Computed values

With r²SCAN, we obtain for LiHg₂TlTe₂Se₂ in C2 a calculated smallest direct gap of 0.316 eV.

Calculations on YVIr₂Al in I4̄m2 with GGA-PBEsol yield an elastic constant C33 of 251.1 GPa, an elastic constant C44 of 32.19 GPa and a Poisson's ratio (Hill average) of 0.426.

Calculations on Ba2Sr2Ti2Te7Se in P1 with PET-OMat-S (machine-learned potential) yield a shear modulus (Hill average) of 9.94 GPa, a Young's modulus (Hill average) of 25.74 GPa, a highest zone-centre vibration of the computed cell of 324.2 cm⁻¹, a Poisson's ratio (Hill average) of 0.295, a longitudinal speed of sound in a polycrystal of 2.648 km/s and a transverse speed of sound in a polycrystal of 1.428 km/s.

With r²SCAN, we obtain for Zr₂Ga in I4/mcm an energy of formation of -0.5 eV/atom. Experiment gives it a formation enthalpy of -160.2 kJ/mol (powder, high-temperature direct synthesis calorimetry).

With GGA-PBEsol, we obtain for Rb₂CdF₆ in Fm3̄m (remark: without LO-TO splitting) a top optical phonon of 464 cm-1.

With GGA-PBEsol, we obtain for V2SiO5 in I41/amd (-4.5% uniaxial strain along [001]) a volume of 11 Å³/atom.

Calculations on TiV₂RuN₄ in P3̄m1 with SevenNet-0 (machine-learned potential) yield an energy of formation of -0.7 eV/atom.

With WC, we obtain for Hf₆W₃PdAu₂ in Cmmm a density of states within about 0.4 eV of the Fermi level of 0.752 states/eV per atom.

With DFT-LDA, we obtain for Bi4SOSe2Cl4 in Cm (+1.5% uniaxial strain along [001]) a volume of 25 Å³/atom.

Calculations on NbMoW in Imma with r2SCAN+SOC yield a volume of 17 Å³/atom.

With GGA-PBEsol, we obtain for Re₅Ga in Cmmm (-1.5% equibiaxial strain in (100)) (remark: without LO-TO splitting) a top optical phonon of 224 cm-1.

Calculations on Sr₃Al₂O₆ in I4/mmm (-0.8% equibiaxial strain in (001)) with mBJ yield a calculated band gap of 4.0 eV. In the lab, unstrained Sr3Al2O6 (Pa-3) shows a band gap of 6.3 eV.

With r²SCAN, we obtain for SrLa₂S₂F₄ in I4/mmm (+1% equibiaxial strain in (001)) a volume of 18 Å³/atom.

Calculations on Y₆In₂GaP₃ in C2/m with GGA-PBEsol yield a density of 5.200 g/cm³, a mean distance to the nearest neighbour of 2.833 Å, a lattice constant a of 6.700 Å, a lattice constant b of 11.58 Å, a lattice constant c of 7.935 Å and a β of the conventional cell of 106.3 °.

Calculations on V₃ZrS₅Te₃ in P3m1 with MACE-MPA-0 (machine-learned potential) (remark: doubtful: it includes the strain energy of another functional's geometry) yield an energy of formation of -0.8 eV/atom.

With GGA-PBEsol, we obtain for CoSb₃ in Im3̄ (remark: without LO-TO splitting) a top optical phonon of 275 cm-1. Measurements on it find a highest zone-centre phonon of 275 cm⁻¹ (infrared reflectivity).

With r²SCAN, we obtain for Cs₂KRbAu₄Se₄ in Imm2 ([100] axis strained uniaxially by +1%) an energy relative to the unstrained cell of 0.378 meV/atom and a uniaxial stress, positive in tension of 0.345 GPa.

With r²SCAN, we obtain for CaCu₂Sn₂ in C2/m (constrained to the SrCu₂Sn₂ lattice) a mean distance to the nearest neighbour of 2.708 Å and a mean distance from the Ca site to its 16 nearest neighbours of 3.524 Å.

Calculations on Ba₃Lu₄O₉ in R32 (shear strain of +3.6% between the [112̄0] and [11̄00] directions) with r²SCAN yield a mean distance to the nearest neighbour of 2.264 Å, a shortest distance from O to its first shell of neighbours of 2.136 Å and a longest distance from O to its first shell of neighbours of 2.377 Å.

Calculations on LuZr₃In₂ in P3̄m1 with r²SCAN yield a density of states within about 0.2 eV of the Fermi level of 0.877 states/eV per atom, a shear modulus (Hill average) of 47.71 GPa, a Young's modulus (Hill average) of 121.8 GPa, an elastic constant C11 of 166.6 GPa, an elastic constant C12 of 85.67 GPa and an elastic constant C13 of 38.91 GPa.

Calculations on MgHfPtZn in F4̄3m (+0.75% equibiaxial strain in (001)) with GGA-PBEsol (remark: without LO-TO splitting) yield a top optical phonon of 275 cm-1.

Calculations on Y₂Ag₂TeSe₃ in Cm with GGA-PBEsol (remark: doubtful) yield a mean electronic relative permittivity of 10.45 and a long-wavelength refractive index (mean over directions) of 3.232.

With PET-OMat-S (machine-learned potential), we obtain for InGaPSb in Pm a volume of 28 Å³/atom.

Calculations on SiC in I212121 with MACE-MPA-0 (machine-learned potential) (remark: doubtful: it relaxed to a cell whose proportions differ from the given one's by over 8%) yield a volume of 11 Å³/atom. When SiC (R3m) is measured, the volume is 10.33 Å³/atom (diffraction).

Calculations on Ga₆AlAsSb₆ in Imm2 with GGA-PBEsol yield a bulk modulus of 54 GPa.

Calculations on Y₃Ag₂Al in P4/mmm with r²SCAN yield a volume of 24 Å³/atom.

With PBEsol+D3, we obtain for CrB-type CaSi ([100] axis strained uniaxially by -1%) a calculated band gap of 0.0 eV.

With r²SCAN, we obtain for Mg₂AgZn₂Hg in C2/m (+1.5% equibiaxial strain in (001)) a volume of 19 Å³/atom.

With PET-OMat-S (machine-learned potential), we obtain for LiCuGa₂Se₄ in I4̄2m a volume of 23 Å³/atom.

With optB86b-vdW, we obtain for CuAl₅ in P1̄ (constrained to the AgAl₅ lattice) a calculated band gap of 0.0 eV.

Calculations on Ca₂CdI₂Br₄ in C2/m with DD-RSH-CAM yield a calculated band gap of 5.0 eV.

With PET-MAD-S 1.6 (machine-learned potential), we obtain for Cu₂SnS₃ in Cc (remark: without LO-TO splitting) a top optical phonon of 350 cm-1.